First-principles data

Ta2NbN3 in P-6m2, No. 187 / DFT-PBEsol / computed band-gap energy 0.00 eV
CuAgCl2 in P-4m2, No. 115 / GW (G0W0@PBE) / computed band-gap energy 1.31 eV
YGaAlN3 in Cm, No. 8 / HSE06@PBE / computed band-gap energy 3.72 eV
NaMgF3 in Pnma, No. 62, +3% [100] uniaxial strain / HSE03 / computed band-gap energy 8.85 eV
galena (PbS) in Fm-3m, No. 225 / GW (G0W0@PBE) / computed band-gap energy 0.54 eV; vs lab value: band gap = 0.41 eV (direct)
Mg3PAs in Pmm2, No. 25, +3% biaxial strain parallel to (001), zero out-of-plane strain / DFT (LDA) / computed band-gap energy 0.80 eV
Ba2LaAsO6 in Fm-3m, No. 225 / DFT (LDA) / computed band-gap energy 3.62 eV
Ge5SnN8 in Pm / DFT-PBE / computed band-gap energy 1.32 eV
InGa2AlAs4 in P-4m2, No. 115, -3.6% [100] uniaxial strain / DFT (r2SCAN) / computed band-gap energy 0.72 eV
α-GaPO4 in P3_121, No. 152, biaxial ε∥ = -2%, (0001) plane / HSE06@PBE / computed band-gap energy 6.38 eV; vs lab value: unstrained GaPO4 (P3121): band gap = 7.1 eV
ZnTe in F-43m, No. 216 / GW (G0W0@PBE) / computed band-gap energy 1.75 eV; vs lab value: band gap = 2.39 eV (2 K)
BaSnO3 in Cmmm, No. 65, in the PbSnO3 lattice / HSE06@PBE / computed band-gap energy 2.28 eV; vs lab value: unstrained BaSnO3 (perovskite, Pm-3m): band gap = 3.1 eV